Calculated properties

Formula	Space group	System	Functional	Remark	Result	experiment
monoclinic Rb2P2MnS6	P21/c, #14	-	PBEsol+DMFT	-	largest lasting magnetic moment of any d shell in the paramagnetic regime 4.805 μ_B; max. instantaneous d moment 4.825 μ_B	-
(311) cubic NiSi2 surface	Fm-3m, #225	14.6 Å film	r2SCAN+rVV10	-	surface energy 1.6 J/m^2	-
Ba3Ti2S7	I4/mmm	neutral Ba vacancy (12-fold site), 24-atom cell, from the pure elements	r2SCAN	doubtful: the cell's symmetry or starting geometry may have kept it from a lower structure	E_form 7.6 eV	-
tetragonal Ni2B	I4/mcm, #140	-	r2SCAN	-	atomic volume 9 Å³ per atom	volume 8.82 Å³/atom (diffraction)
trigonal Hf2TiS2Se4	P-3m1, #164	Nb replacing Hf, 1 in 8	r2SCAN+D3(BJ)	-	substitution energy E_sub 1.9 eV	-
Ta4NbMo5	P4/mmm	-	MACE-MPA-0 (machine-learned potential)	-	frequency of the lowest Γ-point optical mode (negative values denote imaginary frequencies) 40.15 cm⁻¹	-
FeIr5	Cm	-	r2SCAN	-	min. internuclear distance 2.659 Å	-
(010) monoclinic PdAu2Sn4 surface	C2/m, #12	4.2 Å film	r2SCAN+SOC	-	work function Φ 4.7 eV	-